DFT results

| Formula | Space group | Case | experiment | Method | Remark | Result |
|---|---|---|---|---|---|---|
| Ca2NiAs | Amm2 | - | - | r²SCAN | - | largest atomic moment 0.08 μB; magnetisation 0.05 T; size of the spin polarisation at Fermi level 9 % |
| zinc dibromide | P3_121 | temperature: 300 | - | Boltzmann equation in PET-MAD, on a structure that the potential relaxed and DFT didn't | - | share of the lattice thermal conductivity that is tunnelling between modes at 300 K by the Boltzmann equation in a learned potential 38 %; share of the heat-carrying phonons' scattering that is by four-phonon collisions at 300 K by the Boltzmann equation in a learned potential 39 %; free path beyond which half of the heat is carried at 300 K by the Boltzmann equation in a learned potential 2.3 nm |
| KCaRhH6 | F-43m | - | - | LDA | - | magnetic moment 0.0 μB per atom |
| HgHfF6 | R-3 | - | - | r²SCAN | - | electronic permittivity 2.41; lowest optical vibration at Γ 77 cm⁻¹; highest vibration at Γ, with the longitudinal shift 618 cm⁻¹ |
| Li3MoF6 | R3 | - | - | r2SCAN+U | - | calculated band gap 5.0 eV |
| CsGaSe2-mC16 | C2/c | - | - | r²SCAN | - | electronic permittivity by r2SCAN 4.17 |
| AgSnSeI | P3m1 | - | - | r²SCAN | - | magnetic moment 0.0 μB per atom |
| TlBa2NbO6 | Fm-3m | - | - | r²SCAN | - | electronic permittivity by r2SCAN 5.05 |
| HfMo2O8 | P-3m1 | - | - | r²SCAN | without LO-TO splitting | highest zone-center phonon 1024 cm⁻¹ |
| LiTiO(BO3) | P3c1 | - | - | r²SCAN | - | magnetic moment 0.0 μB per atom |
| Li3MnBr5 | P1 | - | - | r2SCAN+U | - | volume 28 Å³ per atom |
| Be2W2BN5 | R3m | - | - | r²SCAN | - | formation energy -0.9 eV per atom |
| SrLaTa2N5 | P4/mmm | - | - | GGA-PBEsol | - | volume 14 Å³ per atom |
| K2HgTiO4 | Amm2 | - | - | r2SCAN, of the electrons alone, at long wavelengths | - | refractive index 2.053; birefringence 0.365 |
| Ba4P2O | I4mm | - | - | r2SCAN+rVV10 | - | lowest optical vibration at Γ 20 cm⁻¹; highest vibration at Γ, with the longitudinal shift 323 cm⁻¹; mean frequency of the polar vibrations 25 cm⁻¹ |
| LiCdBSe3 | Cc | - | - | r²SCAN | - | electronic permittivity by r2SCAN 5.32 |
| PdGeS3 | C2/m | - | - | r2SCAN+rVV10 | - | lowest optical vibration 51 cm⁻¹; highest vibration at Γ, with the longitudinal shift 429 cm⁻¹ |
| RbVTeO6 | Ima2 | - | - | DD-r2SCANH with spin-orbit coupling | - | calculated band gap 4.3 eV |
| Mg3CuHg5 | I4mm | - | - | r²SCAN | - | formation energy -0.1 eV per atom |
| CsCu2I3 | Cmcm | - | volume = 34.94 Å³/atom (diffraction) | HSE | - | volume 38 Å³ per atom |
| LiNb3In2 | P4/mmm | - | - | r²SCAN | - | density 7.57 g/cm³; energy above competing phases 25 meV/atom; cohesive energy 4.43 eV/atom; states at Fermi level 0.48 per eV per atom |
| BiMg2GaTe2 | P63/mmc | - | - | HSE | - | calculated band gap 0.0 eV |
| Cs2NaAlP2 | Ibam | - | - | vdW-DF3-opt2 | - | density 3.70 g/cm³; energy above competing phases -65 meV/atom |
| ScCu4Sn | F-43m | - | - | r²SCAN | - | volume 15 Å³ per atom |
| CsK2Au3Bi2 | R-3m | - | - | r2SCAN+rVV10 | - | density 7.94 g/cm³; energy above competing phases -15 meV/atom; cohesive energy 2.83 eV/atom |
| Tl4Ta2S11 | P-1 | - | - | r2SCAN+rVV10 | - | magnetic moment 0.0 μB per atom |
| YMnH8 | Fm-3m | - | - | GGA-PBEsol | - | largest atomic moment 0.12 μB; magnetisation 0.03 T; size of the spin polarisation at Fermi level 89 %; lead of parallel spins over the best other order 4 meV per magnetic atom |
| RbAu3S2 | P-3m1 | - | - | HSE | - | calculated band gap 2.4 eV |
| Cd2B5O9At·H2O | P1 | - | - | r²SCAN | - | density 4.93 g/cm³; energy above competing phases 45 meV/atom |
| LuAu4Al4 | P4/mmm | - | - | GGA-PBE | - | density 10.77 g/cm³; energy above competing phases 107 meV/atom; cohesive energy 3.81 eV/atom; states at Fermi level 0.35 per eV per atom |
| RaBaNi2O6 | P-6m2 | - | - | r2SCAN+U | with a line 98% as strong at 636 cm⁻¹ | frequency of the strongest Raman line 438 cm⁻¹ |
| Na2Ca2Ta3O10 | I4/mmm | - | - | r2SCAN+rVV10 | - | width of the clear window above the lowest plasmon 3.39 eV; width of the hyperbolic range of photon energy 1.24 eV; chroma C* 7; lightness L* 30; redness a* -3; yellowness b* -6 |